1. Li2Zr2Ir2SnGe in P-4m2: DFT-r2SCAN mean atomic volume 16 Å3/atom
2. Tm$_{3}$Sb in P4$_{2}$/n: r2SCAN+rVV10 mean atomic volume 28 Å3/atom; vs lab value: volume 27.97 Å³/atom (273 K, diffraction)
3. PbHgGa2I8 in C2/m: r2SCAN+rVV10 mean atomic volume 42 Å3/atom
4. Li$_{2}$FeF$_{5}$ in C2/c: r2SCAN+U mean atomic volume 10 Å3/atom
5. Rb2Li3F5 in Ibam: DFT-r2SCAN mean atomic volume 17 Å3/atom
6. Rh$_{3}$Zn$_{2}$Ge in Cmmm: DFT-r2SCAN mean atomic volume 13 Å3/atom
7. 2H-niobium(IV) sulfide: r2SCAN+rVV10 mean atomic volume 21 Å3/atom
8. YAg$_{2}$Zn$_{10}$ in Fmmm: DFT-r2SCAN mean atomic volume 16 Å3/atom
9. Hf$_{2}$PtP in P2$_{1}$/m: DFT-r2SCAN mean atomic volume 18 Å3/atom
10. FePd$_{8}$Pt$_{2}$ in C2/m: DFT-r2SCAN mean atomic volume 15 Å3/atom
11. Sr$_{2}$GaSiP in P2$_{1}$/m: r2SCAN+rVV10 mean atomic volume 28 Å3/atom
12. KLuFeO$_{3}$ in Cmcm: r2SCAN+U mean atomic volume 16 Å3/atom
13. Ba$_{3}$SrIr in Cc: r2SCAN+rVV10 mean atomic volume 49 Å3/atom
14. MgZr$_{5}$Sb$_{3}$ in P6$_{3}$/mcm: DFT-r2SCAN mean atomic volume 22 Å3/atom
15. SrLa$_{2}$GeN in P4/mmm: r2SCAN+rVV10 mean atomic volume 25 Å3/atom
16. VTeSe$_{4}$ in C2/m: r2SCAN+rVV10 mean atomic volume 25 Å3/atom
17. C$_{8}$H$_{24}$AlGe$_{2}$P in P-1: r2SCAN+rVV10 mean atomic volume 10 Å3/atom
18. LaCeH$_{2}$Se$_{2}$ in P-6m2: DFT-r2SCAN mean atomic volume 19 Å3/atom
19. Cu6AuSn in P-6m2: DFT-r2SCAN mean atomic volume 13 Å3/atom
20. TaNb$_{2}$Se$_{6}$ in C2/m: r2SCAN+rVV10 mean atomic volume 22 Å3/atom
21. MgZnV$_{4}$O$_{10}$ in Amm2: r2SCAN+U mean atomic volume 13 Å3/atom
22. silver bismuth diselenide in I4$_{1}$/amd: r2SCAN+rVV10 mean atomic volume 25 Å3/atom; vs lab value: AgBiSe2 (R-3m): volume 24.77 Å³/atom (diffraction)
23. CsPbAs in R3m: r2SCAN+rVV10 mean atomic volume 37 Å3/atom
24. CsRb$_{2}$AgF$_{6}$ in P2$_{1}$/c: DFT-r2SCAN mean atomic volume 21 Å3/atom